DFT results

alpha-diplatinum silicide by PBEsol → atomic volume 15.3 Å3/atom; vs lab value: volume = 15.49 Å³/atom (diffraction)
monoclinic ZrO2 (P21/c), (010) surface, 10.4 Å film by HSE06@PBE → computed min. direct gap 3.471 eV; vs lab value: bulk ZrO2 (monoclinic, P21/c): smallest direct gap = 5.3 eV (electron energy loss spectroscopy)
Ge₄SSe₃, neutral germanium vacancy (next to 2 S and 3 Se) in a sheet, 32-atom cell by r2SCAN → work function 4.90 eV
Zr₂TaCo₂Si₃ (Cmc2₁), neutral silicon vacancy (site 3 of 3), 48-atom cell by r2SCAN+rVV10 → mean density of states in a window of roughly ±0.4 eV centred on EF 0.643 states/eV per atom
GeSi11 (P3m1), neutral H interstitial, 48-atom cell, Si-rich by LDA → E_form 1.12 eV
Ga₂AlAsSb₂ (Imm2) by HSE06@PBE → computed band gap 0.80 eV
yttrium tantalate (P2₁), neutral yttrium vacancy, 24-atom cell, from the pure elements by PET-OMat-S (machine-learned potential) → E_form 12.12 eV
Ge₅STe₄ (Cm), (010)-oriented surface, 6.2 Å film by LDA → electron affinity 4.46 eV
Sb₃GaSe₄Te₂ (Cm) by LDA (remark: without LO-TO splitting) → highest Γ-point phonon frequency 196 1/cm
silicon dioxide (P1), fluorine substituting for oxygen (site 1 of 8), 1 in 16 by PBE → substitutional energy 2.74 eV
In₂AgSn (P4/mmm), (110)-oriented surface, 4.7 Å film by PBE → mean distance to the closest neighbouring atom 3.070 Å, film thickness (nucleus to nucleus) 2.719 Å, shortest interatomic distance 3.046 Å
NbW (Cmmm), (100)-oriented surface, 9.7 Å film by PET-OMAD-S (machine-learned potential) → surface energy 3.32 J/m2
copper diselenide (Pnnm), (100)-oriented surface, 12.5 Å film by PBEsol → mean distance to the closest neighbouring atom 2.387 Å, film thickness (nucleus to nucleus) 11.82 Å, shortest interatomic distance 2.357 Å
PbSbS₂Br (C2/m), (100)-oriented surface, 6.8 Å film by PBE0@PBE → electron affinity 4.22 eV
ScInN₂ (C2/m) by PBEsol → static k value 42.5
AlGa₂BN₄ (Amm2) by PBEsol → hole effective mass (harmonic mean over directions) 0.471 m0, highest Gamma-point phonon wavenumber of the calculated cell 826.6 1/cm
Ni2GeSi (Pmm2), (110) surface, 4.5 Å film by PBE (remark: doubtful: it includes the strain energy of another functional's geometry) → surface energy 0.92 J/m2
TaNbS₄ (P2/m) by r2SCAN+D3(BJ) → atomic volume 19.4 Å3/atom
ScInGaN₃ (Imm2), neutral nitrogen self-interstitial, under -2.4% of biaxial strain in the (001) plane ({001} on the underlying tetragonal axes), 30-atom cell by PBEsol → largest displacement magnitude among host-lattice atoms 0.696 Å
HgZnSeTe (P3m1) by PET-OMAD-S (machine-learned potential) → B0 49 GPa
HgZnTe2 (P63mc), neutral Zn-on-Hg antisite, 32-atom cell by r2SCAN0 → computed widest DOS gap near the Fermi level EF 1.782 eV, computed E_gap (HOMO-LUMO) 1.782 eV
SrCaHfRuO₆ (I4̄) by PBE+rVV10L → formation energy -2.66 eV per atom
V₂MnFe (P4/mmm), (110)-oriented surface, 4.0 Å film by PBE (remark: doubtful) → mean density of states in a window of roughly ±0.2 eV centred on EF 1.167 states/eV per atom
Sr₂HfSnO₆ (I4/m) by PBE → atomic volume 13.8 Å3/atom
gallium(III) arsenide, (110)-oriented surface, 6.0 Å film by HSE06@PBE → electron affinity 4.52 eV; vs lab value: electron affinity = 4.07 eV (single crystal, (110) face, photoelectric threshold minus gap)
AgCrSTe (Cm) by PBEsol → total magnetic moment per atom 0.75 Bohr magnetons per atom
Ga3TeSe2, sheet by HSE06@PBE → electron affinity 3.50 eV
BaCaF₄ (R3̄m), (112̄0)-oriented surface, 8.3 Å film by PBE0@PBE → computed band gap 8.21 eV
MnPtSb, (110)-oriented slab, about 11 Å thick, with Sc for the outermost Mn by PBE → mean distance to the closest neighbouring atom 2.662 Å, thickness between the outermost atoms 9.332 Å, substituent–host NN distance in the slab 2.703 Å
MoPH (P6̄m2), (112̄0)-oriented surface, 6.1 Å film by PBE (remark: doubtful) → mean density of states in a window of roughly ±0.2 eV centred on EF 0.247 states/eV per atom
TaNbN₂ (Imm2) by PET-OMAD-S (machine-learned potential) → B0 308 GPa
Ti₃Ta₃Al₂C₄ (P3̄m1), molybdenum substituting for tantalum (6-fold site), 1 in 12 by PBEsol → substitutional energy 1.08 eV